Calculations on FrCs₃Pt₂H₄ [Amm2] with r2SCAN yield an average volume per atom of 27 Å³/atom.
With r2SCAN, we obtain for InGaPSb [P222₁] a bulk modulus of 59 GPa.
With r2SCAN+D3(BJ), we obtain for rhombohedral molybdenum disulfide (at 2 GPa) an average volume per atom of 17 Å³/atom. Experiment gives MoS2 (R3m) at ambient pressure a volume of 17.61 Å³/atom (diffraction).
With HSE06, we obtain for 2H-ScCuO₂ [P6₃/mmc] a calculated Eg (direct) of 3.773 eV. Experiment gives ScCuO2 (3-layer polytype, R-3m) an optical gap of 3.88 eV (powder, UV-vis absorption spectra).
Calculations on K2BaSrI6 [R3] with PBEsol yield an orientationally averaged electronic relative permittivity εr,∞ of 3.183, a direction-averaged n(0) of 1.784 and a birefringence (ne − no) of -0.001.
With WC, we obtain for FeAl (iron monoaluminide) [Imma] (+3% (001) biaxial strain, out-of-plane dimension fixed) a density of states within about 0.2 eV of the Fermi energy of 0.753 states/eV per atom, an average band velocity magnitude at EF of 3.104 10⁵ m/s, a near-EF spin polarization of -48.85 % and a largest local spin magnetic moment μ_spin of 2.078 Bohr magnetons. Experiment gives unstrained FeAl (Pm-3m) an ordered moment of 0 μB (for Fe).
With PET-OMat-S (machine-learned potential), we obtain for Cu₂CdSnS₂Te₂ [Fmm2] (at 1 GPa) (remark: without LO-TO splitting) a highest-frequency Γ mode without LO–TO splitting of 280 1/cm.
With PBEsol, we obtain for ZrTiSi [Ima2] (remark: without LO-TO splitting) a highest-frequency Γ mode without LO–TO splitting of 395 1/cm.
With r2SCAN+rVV10, we obtain for RuMnTe₄ [P2/m] (remark: without LO-TO splitting) a highest-frequency Γ mode without LO–TO splitting of 232 1/cm.
With HSE06, we obtain for Hf₂Zr₂CN₃ [P3̄m1] a lowest zone-centre optic mode frequency (negative when imaginary) of 98.87 1/cm.
With PBEsol, we obtain for wurtzite zinc oxide [P6₃mc] an average volume per atom of 12 Å³/atom. Measurements on it find a volume of 11.90 Å³/atom (293 K, diffraction).
Calculations on LiO2Cl [Cmcm] (at 2 GPa) with rev-vdW-DF2 yield an average volume per atom of 13 Å³/atom. As measured, LiO2Cl (P42/ncm) at ambient pressure has a volume of 14.35 Å³/atom (293 K, diffraction).
Calculations on MoFe₂Rh [I4/mmm] with PBEsol yield a density of states within about 0.2 eV of the Fermi energy of 1.226 states/eV per atom, an average band velocity magnitude at EF of 3.078 10⁵ m/s, a near-EF spin polarization of -13.43 %, a Voigt–Reuss–Hill shear modulus of 136.7 GPa, a VRH-averaged elastic modulus E of 310.7 GPa and an elastic tensor component C11 of 305.8 GPa.
With PBEsol, we obtain for GeSi₄C₅ [Cm] an average volume per atom of 11 Å³/atom.
With PBEsol, we obtain for SrClBr [R3̄m] (ε_biax = -0.5% in the (112̄0) plane) an average volume per atom of 30 Å³/atom.
Calculations on rutile-type ruthenium dioxide (ε_biax = +3% in the (110) plane) with GFN1-xTB (tight binding) (remark: without LO-TO splitting) yield a highest-frequency Γ mode without LO–TO splitting of 558 1/cm. When unstrained RuO2 (rutile, P42/mnm) is measured, the highest zone-centre phonon is 716 cm⁻¹ (single crystal, B2g, highest of Raman-active modes only, Raman scattering).
Calculations on Cu₂Al₃ [P3̄m1] (uniaxially strained by +2% along [112̄0], zero transverse strain) with PET-MAD-S 1.6 (machine-learned potential) yield an E_strained − E_unstrained of 3.415 meV per atom and an axial stress under uniaxial loading (tensile positive) of 3.661 GPa.
Calculations on CGeSi₈ [R3m] with PET-MAD-S 1.6 (machine-learned potential) yield a bulk modulus of 97 GPa.
Calculations on ZrMnFeP₂ [F222] with TM yield a density of states within about 0.4 eV of the Fermi energy of 0.639 states/eV per atom.
With optPBE-vdW, we obtain for Mo₃Ge [P4/mmm] an average volume per atom of 16 Å³/atom.
With non-SCC DFTB (tight binding), we obtain for α-quartz SiO2 [P3221] an average volume per atom of 12 Å³/atom. Experiment gives it a volume of 12.54 Å³/atom (diffraction).
With PBEsol, we obtain for Zr₂PdAs₃ [P4̄m2] a bulk modulus of 133 GPa.
Calculations on Zr₂S₃Se [Pm] with HSE06+D3(BJ) yield a formation energy from the elements of -1.6 eV atom⁻¹.
Calculations on CsRbK2Au2P2 [Pm] with PBEsol yield an electron effective mass of 0.30 m₀.
With r2SCAN, we obtain for Sr₃AsCl₃ [Pm3̄m] a lowest zone-centre optic mode frequency (negative when imaginary) of 67.75 1/cm.
With LDA, we obtain for Sn2Ge2S2TeSe [Pm] a formation energy from the elements of -0.3 eV atom⁻¹.
With r2SCAN, we obtain for Ti2ZnN [P63/mmc] (+1% biaxial strain in the (0001) plane) a density of states within about 0.2 eV of the Fermi energy of 0.449 states/eV per atom, an E_strained − E_unstrained of 2.692 meV per atom and a mean in-plane normal stress in the tension-positive convention of 3.487 GPa.
Calculations on VWSe2Te2 [P3m1] (on the lattice of TaWSe2Te2) with r2SCAN+rVV10 yield a density of states within about 0.2 eV of the Fermi energy of 0.121 states/eV per atom, a near-EF spin polarization of 73.97 % and a largest local spin magnetic moment μ_spin of 1.185 Bohr magnetons.
Calculations on YRhAuCd [Pmmm] with MACE-MPA-0 (machine-learned potential) yield a lowest zone-centre optic mode frequency (negative when imaginary) of 55.70 1/cm.
With HSE06, we obtain for Na₃LiCl₄ [Imm2] an average volume per atom of 26 Å³/atom.
Calculations on RbY₂TlS₄ [P6̄m2] with DD-r2SCANH yield a calculated E_gap of 3.4 eV.
Calculations on Ba₂MgS₂I₂ [I4/mmm] with PET-OMat-S+D3(BJ) (machine-learned potential) yield a Voigt–Reuss–Hill shear modulus of 19.79 GPa, a VRH-averaged elastic modulus E of 50.06 GPa, an elastic tensor component C11 of 70.72 GPa, an elastic tensor component C12 of 27.95 GPa, an elastic tensor component C13 of 17.59 GPa and an elastic tensor component C33 of 55.68 GPa.